DFT results

ordered In0.5Ga0.5P0.5Sb0.5 (space group R3m) was studied in optB88-vdW, where its elastic stiffness constant C44 equals 24.66 GPa, its VRH Poisson's ratio equals 0.265, its Vickers hardness (empirical model) equals 4.317 GPa, its longitudinal wave velocity of the polycrystalline aggregate equals 4.265 km/s, its polycrystalline shear wave velocity equals 2.414 km/s and its Debye temperature from elastic constants equals 261.5 K.
ordered Hf0.5Ti1.5AlC (space group P3m1) was studied in MACE-MPA-0 (machine-learned potential), where its elastic stiffness constant C44 equals 85.34 GPa, its VRH Poisson's ratio equals 0.241, its longitudinal wave velocity of the polycrystalline aggregate equals 6.588 km/s, its polycrystalline shear wave velocity equals 3.850 km/s and its Debye temperature from elastic constants equals 520.1 K.
Within GGA-PBE, HgSiNAs (space group P3m1) (on the lattice of HgSiNP) is found to have an elastic stiffness constant C44 of 10.15 GPa and a VRH Poisson's ratio of 0.390.
IrPtAu2 (space group P-6m2) was studied in MACE-MPA-0 (machine-learned potential), where its elastic stiffness constant C44 equals 16.97 GPa, its VRH Poisson's ratio equals 0.400, its longitudinal wave velocity of the polycrystalline aggregate equals 3.554 km/s, its polycrystalline shear wave velocity equals 1.454 km/s and its Debye temperature from elastic constants equals 192.8 K.
PbSiGe2 (space group P3m1) was studied in MACE-MPA-0 (machine-learned potential), where its elastic stiffness constant C44 equals 16.40 GPa.
Within GGA-PBE, B2 RuAl (space group Pm-3m) is found to have an elastic stiffness constant C44 of 124.1 GPa, a VRH Poisson's ratio of 0.274, a longitudinal wave velocity of the polycrystalline aggregate of 6.642 km/s, a polycrystalline shear wave velocity of 3.703 km/s and a Debye temperature from elastic constants of 514.0 K. Experimentally, it has a Poisson's ratio of 0.28 (polycrystal, experimental column of Table 8).
Sr2HgB2O6 (space group R-3m) was studied in MACE-MPA-0 (machine-learned potential), where its elastic stiffness constant C44 equals 8.01 GPa and its VRH Poisson's ratio equals 0.394.
PbZnSSe (space group R3m) was studied in vdW-DF-cx, where its elastic stiffness constant C44 equals 34.81 GPa, its VRH Poisson's ratio equals 0.333, its longitudinal wave velocity of the polycrystalline aggregate equals 3.838 km/s, its polycrystalline shear wave velocity equals 1.919 km/s and its Debye temperature from elastic constants equals 228.4 K.